Crystal; Symmetry; Case; Theory; Remark; ε(0); measured
NaMgBN2; I-4m2; -2.25% uniaxial strain along [001], other dimensions held; GGA-PBEsol; -; 5.8; -
orthorhombic Mg5S2Se3; No. 44; -; GGA-PBEsol; -; 7.1; -
BaSrScSbO6; F-43m; -; r²SCAN; -; 28.2; -
tetragonal Mg4SeTe3; No. 121; -1.6% (001) biaxial strain; GGA-PBEsol; -; 7.8; -
monoclinic Mg2O7V2; No. 12; -; GGA-PBEsol; doubtful: two programs disagree under PBEsol; 47.4; Mg2O7V2 (P-1): static permittivity = 10.5 (polycrystal, microwave dielectric measurement)
triclinic AlCdGaSSeTe2; No. 1; -; GGA-PBEsol; -; 11.0; -
BeMg3SeTe3; Cm; -; r²SCAN; -; 8.0; -
cubic AuGaHf; No. 216; -; GGA-PBEsol; doubtful; 23.3; -
rhombohedral Ca4ClHN2; No. 166; -; r²SCAN; -; 13.8; -
tetragonal CdS4Sc2; No. 111; -; r²SCAN; -; 8.7; -
tetragonal AlP; No. 136; +3% (100) biaxial strain; r²SCAN; -; 9.7; unstrained AlP (F-43m): static permittivity = 9.8 (300 K)
LaLuCu2O2Se2; P4mm; -1.6% uniaxial strain along [100]; GGA-PBEsol; doubtful; 20.6; -